Simulation summary

At the r2SCAN level, Zn incorporated on the Ni sublattice (Zn(Ni)) (site 5 of 5) in Ni12PtSb3 [No. 123] (4.17% Zn doping) shows a lattice parameter a of 3.676 Å, a cell parameter along the c axis of 14.79 Å, an average distance from the dopant site to its 12 nearest neighbors of 2.635 Å and a relative change in mean atomic volume of 1.133 %. According to PET-MAD-S 1.6 (machine-learned potential), GaMgRu [No. 107] has a bulk modulus B0 of 82 GPa. According to mBEEF, S3Sr (1 0 0) [No. 113] (6.7 Å thick) has an electron affinity χ of 3.87 eV. According to LDA, a sheet of HfS2 [R-3m] (1 layer) has a hole effective mass mh* harmonically averaged over directions of 0.237 mₑ. According to PET-OMat-S (machine-learned potential), Al2Ga2N3P [No. 160] has an atomic volume of 13.1 Å³/atom. According to rev-vdW-DF2, Pb incorporated on the Al sublattice (Pb(Al)) (11-fold site) in delta-Al3Ni2 [No. 164] (1 of 18 replaced) has a density of states within about 0.4 eV of the Fermi energy of 0.275 states/eV per atom. At the HISS level, Al2InS8Sr2V [No. 111] shows a Poisson's ratio (Voigt–Reuss–Hill average) of 0.275, an aggregate compressional wave velocity VP of 4.528 km/s, a transverse acoustic velocity vT in polycrystalline form of 2.521 km/s and an elastic Debye temperature θD of 287.1 K. At the LDA level, O incorporated on the N sublattice (O(N)) in AlGaNP [No. 115] (1 of 8 replaced) (remark: doubtful: it includes the strain energy of another functional's geometry) shows a substitutional energy of -1.76 eV. According to BEEF-vdW, a neutral As vacancy (V(As)) (site 1 of 2) in As2BiLa4Te [No. 10] (relative to the pure elements, supercell of 32 atoms) (remark: doubtful: it includes the strain energy of another functional's geometry) has a defect formation enthalpy ΔHf of 4.07 eV. At the BEEF-vdW level, I3InMn (1 1 0) [No. 12] (8.5 Å thick) (remark: not the ground state; doubtful: it includes the strain energy of another functional's geometry) shows a surface energy of 0.10 J m⁻². According to HISS, Sr3Ti2O6 [I4/mmm] has a calculated bandgap of 0.00 eV. In the lab, bulk Lu2O7Si2 (C2/m) shows an optical gap of 7.15 eV (10 K, exciton peak in synchrotron VUV luminescence excitation). According to HISS, Lu2O7Si2 (0 1 0) [No. 14] (15.9 Å thick) has a calculated min. direct gap of 6.596 eV. At the r2SCAN level, FPrS (1 0 0) [No. 129] (3.9 Å thick) shows a net magnetization of 0.67 μ_B/atom. According to HSE06, AlFe9Si6 [No. 1] (pair in the middle configuration) has a density of states within about 0.4 eV of the Fermi energy of 0.232 states/eV per atom, a near-EF spin polarization of -21.20 % and a highest spin magnetic moment among all atomic sites of 2.643 Bohr magnetons. According to r2SCAN, Ti2NbMo5 [I4/mmm] has an atomic volume of 15.9 Å³/atom. According to r2SCAN, SiTaZr (0 0 1) [No. 139] (7.3 Å thick) has an average nearest-neighbor distance ⟨dNN⟩ of 2.739 Å, a height difference between the highest and lowest nuclei in the film of 4.826 Å and a min. internuclear distance of 2.718 Å. According to v2-sregTM, CaOCl [C2/m] (remark: doubtful) has an effective mass of electrons of 1.28 mₑ. According to LDA, AgPSe (1 0 0) [No. 62] (18.4 Å thick) has a density of states within about 0.2 eV of the Fermi energy of 0.149 states/eV per atom. In the lab, O5Pb2S (C2/m) shows a volume of 15.39 Å³/atom (diffraction). According to r2SCAN, lanarkite (O5Pb2S) has an atomic volume of 15.7 Å³/atom. According to rev-vdW-DF2, ordered Ta0.5Nb0.5Mo (0 1 0) [No. 35] (4.6 Å thick) has a work function Φ of 4.76 eV. At the PBEsol level, Bi2CaSn2 (0 0 1) [No. 63] (6.9 Å thick) shows a work function Φ of 3.77 eV. According to PBEsol, AuCuGaSc (1 1 0) [No. 216] (4.5 Å thick) has a work function Φ of 3.99 eV. Experimentally, CClLaN2 (P21/m) has a volume of 15.92 Å³/atom (diffraction). According to PET-MAD-S 1.6 (machine-learned potential), CClLaN2 [No. 11] has an atomic volume of 16.1 Å³/atom. According to WC, AlCuLaSi2 (1 0 0) [No. 119] (8.1 Å thick) (remark: doubtful) has a density of states within about 0.2 eV of the Fermi energy of 0.337 states/eV per atom. At the PBEsol level, Au2Nb (11-20) [No. 191] (11.6 Å thick) shows a work function Φ of 5.19 eV. According to PBEsol, Ag2Al2Sr [No. 129] (remark: without LO-TO splitting) has an ω_max(Γ) of 263 cm^-1. According to r2SCAN, Si incorporated on the vanadium sublattice (Si(V)) in AlCV2 MAX phase (1 of 16 replaced) has a density of states within about 0.4 eV of the Fermi energy of 0.523 states/eV per atom. In the lab, Ba0.5Sr0.5TiO3 (alloy, Pm-3m) shows an optical gap of 3.05 eV (film, spin-coated at 5500 rpm on Si, annealed at 850 C, Tauc plot from reflectance). According to DD-r²SCANH, ordered Ba0.5Sr0.5TiO3 [No. 160] has a calculated bandgap of 4.36 eV. According to PBEsol, CaClInO2 [No. 12] has an effective mass of electrons of 0.40 mₑ. At the r²SCAN+SOC level, Au3InSc2 [No. 164] shows a density of states within about 0.4 eV of the Fermi energy of 0.475 states/eV per atom. According to PET-OMAD-S (machine-learned potential), Cu4LaSc (10-10) [No. 191] (7.3 Å thick) has a surface energy of 1.30 J m⁻². According to r2SCAN, a neutral Ba vacancy (V(Ba)) in Al2BaSn2 [No. 129] (30 atoms per supercell) has a mean outward relaxation of the nearest neighbours around the defect of -0.041 Å and a greatest distance moved by any host atom of 0.109 Å.